Computed values

compound	symmetry	case	lab value	theory	remark	result
Tl2OsCl3Br3	Fmm2	-	-	DFT (PBE)	-	net magnetic moment μ 0.22 μ_B/atom
titanium disulphide	No. 164	-	-	DFT (PBEsol)	-	D(E) averaged from about 0.2 eV below to about 0.2 eV above E_F 0.192 states/eV per atom; average electron speed at the Fermi level 3.486 10⁵ m/s
RhCo	No. 187	+2.4% (10-10) biaxial strain	-	vdW-DF	-	volume 13.9 Å³ per atom
TiMo3N4	No. 187	-	-	PW91	-	density of states at the Fermi level 0.463 states/eV per atom
NiIn2	No. 225	-	-	DFT-LDA	-	lowest zone-centre optic mode frequency (negative when imaginary) 146.2 cm^-1
Cd2SSe	No. 123	initial symmetry Pmm2	-	PBEsol+SOC	-	computed band gap 0.00 eV
TiIn	No. 166	-	-	r2SCAN meta-GGA	-	D(E) averaged from about 0.2 eV below to about 0.2 eV above E_F 1.010 states/eV per atom; average electron speed at the Fermi level 2.990 10⁵ m/s
Zr2N2O	No. 139	-	-	DFT (PBEsol)	without LO-TO splitting	highest-frequency Γ mode without LO–TO splitting 757 cm^-1
tetragonal GeS2	I-42d	-	GeS2 (amorphous): Debye temperature 170 K (low-temperature limit)	PBE+D3(BJ)	-	elastic stiffness constant C33 50.26 GPa; elastic stiffness constant C44 32.43 GPa; Poisson's ratio (Hill) 0.226; isotropic aggregate V_P 3.790 km s⁻¹; v_t (polycrystal) 2.256 km s⁻¹; Θ_D (elastic) 261.9 K
SnSiO4	No. 216	-	-	HSE06@PBE	-	computed band gap 4.69 eV
alpha-zirconium	-	-	-	EAM (force field)	-	lowest zone-centre optic mode frequency (negative when imaginary) 86.94 cm^-1
Y2NiIn8	P4/mmm	-	-	DFT (PBE)	-	net magnetic moment μ 0.00 μ_B/atom
cubic monostrontium ruthenate	-	-	SrRuO3 (Pnma): volume 12.08 Å³/atom (diffraction)	DFT (PBEsol)	-	volume 12.0 Å³ per atom
Bi5SbSe2Te7	No. 156	+1% (0001) biaxial strain	-	HSE06@PBE	-	computed minimum direct energy gap 0.307 eV
SnSi2Ge3	No. 119	-	-	DFT (PBEsol)	-	volume 23.4 Å³ per atom
TaZrN2	No. 187	-	-	PET-MAD-S 1.6 (machine-learned potential)	-	compression modulus 235 GPa
Ti2CN	No. 166	uniaxially strained by +4.5% along [1-100], zero transverse strain	-	DFT (PBE)	-	computed band gap 0.00 eV
BaSrSi4	No. 10	-0.75% (010) biaxial strain	-	DFT (PBEsol)	-	D(E) averaged from about 0.2 eV below to about 0.2 eV above E_F 0.288 states/eV per atom; elastic strain energy 1.002 meV/atom; mean in-plane normal stress in the tension-positive convention -0.862 GPa
InGa2N3	No. 156	shear strain of +6.75% between the [11-20] and [0001] directions	-	DFT (PBEsol)	doubtful: the gap is so narrow that the bands may be inverted	conduction-band effective mass 0.07 m_0
Cs2Ge2Br3I3	No. 47	same cell size and shape as Cs2Sn2Br3I3	-	HSE06 hybrid DFT	-	computed band gap 1.54 eV
titanium(IV) oxide(B)	-	uniaxially strained by +3.6% along [010], zero transverse strain	-	DFT (PBE)	-	mean nearest-neighbour (NN) spacing 1.890 Å; shortest O–neighbor distance in the first coordination shell 1.785 Å; largest O–ligand distance in the first coordination shell 2.157 Å
NaAsSSe	No. 160	-	-	revPBE+D3(BJ)	doubtful: it includes the strain energy of another functional's geometry	heat of formation -0.63 eV/atom
MgZn3Sn2Si2N8	No. 5	-	-	PET-OMAD-S+D3(BJ) (machine-learned potential)	-	volume 11.6 Å³ per atom
ScTaNb2Mn2	No. 44	-1% (001) biaxial strain	-	DFT (PBEsol)	-	volume 15.8 Å³ per atom
Cs4HfPbCl12	R-3m	-	-	DFT (PBE)	doubtful: it includes the strain energy of another functional's geometry	heat of formation -1.72 eV/atom
O3-lithium nickel dioxide	-	-	band gap 0.4 eV (powder)	r2SCAN meta-GGA	-	computed band gap 0.00 eV
Pb2P2S7	No. 5	-	-	mBJ	-	computed band gap 2.47 eV
Sn3Ge3Si2	P3m1	-	-	GFN1-xTB (tight binding)	-	lowest zone-centre optic mode frequency (negative when imaginary) 27.11 cm^-1
InGa5As3Bi3	No. 156	-	-	r2SCANh	-	computed band gap 0.27 eV
Hf4ZrC2N3	No. 44	-1% (001) biaxial strain	-	DFT (PBE)	-	volume 12.0 Å³ per atom
Sc3TiN4	No. 221	+2% axial strain in the [111] direction	-	SevenNet-0 (machine-learned potential)	-	volume 11.1 Å³ per atom
RuIrSi4	No. 166	-	-	MACE-MPA-0 (machine-learned potential)	doubtful: it relaxed to a cell whose proportions differ from the given one's by over 8%	elastic stiffness constant C11 214.6 GPa; elastic stiffness constant C12 167.5 GPa; elastic stiffness constant C13 154.5 GPa; elastic stiffness constant C33 214.4 GPa; elastic stiffness constant C44 7.07 GPa